Calculated properties

Within HSE06@PBE, GaAl3N4 (space group P3m1) (-1.5% biaxial strain in the (0001) plane) is found to have a calculated band gap E_g of 4.8 eV. Experiment gives Al0.75Ga0.25N (alloy, wurtzite, P63mc) a band gap of 5.25 eV (film, 300 K, deep-UV photoluminescence).
Within GLLB-SC, SnSi4C5 (space group #156) (uniaxially strained by -1% along [0001]) is found to have a calculated band gap E_g of 2.0 eV.
lanthanum scandium oxide (space group #156) (under 4 GPa pressure) was studied in rSCAN, where its calculated band gap E_g equals 4.1 eV. Experimentally, LaScO3 (Pnma) at ambient pressure has a band gap of 6.0 eV (onset of optical conductivity).
TaNbO5 (space group #11) (ε_biax = +3% in the (001) plane) was studied in DFT (PBE), where its calculated band gap E_g equals 1.6 eV.
InAlP2 (space group #8) was studied in HSE06@PBE, where its calculated band gap E_g equals 2.3 eV. Experiment gives In0.5Al0.5P (zincblende random alloy, F-43m) a smallest direct gap of 2.6 eV (film, low-temperature optical absorption).
In4TeSe2S (space group #156) was studied in HSEsol, where its calculated band gap E_g equals 0.8 eV.
Within GW (G0W0 from PBE), lead monoselenide (space group #63) is found to have a calculated band gap E_g of 1.1 eV. As measured, PbSe (rocksalt, Fm-3m) has a band gap of 0.26 eV (direct).
KScZr2O6 (space group #25) (under 3 GPa pressure) was studied in vdW-DF2, where its calculated band gap E_g equals 3.4 eV.
Within PBE+SOC, Ni3Ag3Sn2 (space group P-4m2) is found to have a calculated band gap E_g of 0.0 eV.
A sheet of MoTe2 (+1.5% uniaxial strain along a shortest lattice vector) was studied in DFT (PBE), where its calculated band gap E_g equals 0.0 eV.
Within DFT (PBE), TaNb3Se8 (space group P2/m) (+0.75% uniaxial strain along [100]) is found to have a calculated band gap E_g of 0.0 eV.
An atomically thin sheet of hafnium zirconate was studied in DFT-LDA, where its calculated band gap E_g equals 4.4 eV.
Within B3PW91, Ge2TeSe (space group #26) (uniaxially strained by -2.4% along [100]) is found to have a calculated band gap E_g of 1.2 eV.
Within DFT (r2SCAN), Mg6SeTe5 (space group #65) is found to have a calculated band gap E_g of 1.1 eV.
Within GLLB-SC, an atomically thin sheet of BiSb3S6 is found to have a calculated band gap E_g of 1.5 eV.
Within DFT-LDA, MgCdSe2 (space group R3m) (on the lattice of MgZnSe2) is found to have a calculated band gap E_g of 1.3 eV.
Within hybrid DFT (HSE06), Rb4HfPtBr12 (space group P-3m1) is found to have a calculated band gap E_g of 2.5 eV.
TaW3S8 (space group Pmm2) was studied in DFT-LDA, where its calculated band gap E_g equals 0.0 eV.
Al2TaNbO8 (space group #30) (ε_biax = +0.75% in the (100) plane) was studied in HSE06@PBE, where its calculated band gap E_g equals 4.9 eV.
Cd4SSeTe2 (space group #156) was studied in B3LYP, where its calculated band gap E_g equals 1.2 eV.
Pb2ZrTiO6 (space group Amm2) was studied in hybrid DFT (HSE06), where its calculated band gap E_g equals 3.7 eV.
An atomically thin sheet of indium monoiodide was studied in PBEsol+SOC, where its calculated band gap E_g equals 2.1 eV.
GaAlCO (space group #156) (uniaxially strained by +1.2% along [0001]) was studied in DFT (PBEsol), where its calculated band gap E_g equals 0.0 eV.
Within PBE+SOC, SiGe (space group #166) (ε_biax = -2% in the (0001) plane) is found to have a calculated band gap E_g of 0.2 eV. As measured, Si0.5Ge0.5 (alloy, amorphous) has an optical gap of 1.43 eV (film, hydrogenated a-Si,Ge:H, about 50 at.% Ge, magnetron sputtered, Tauc plot).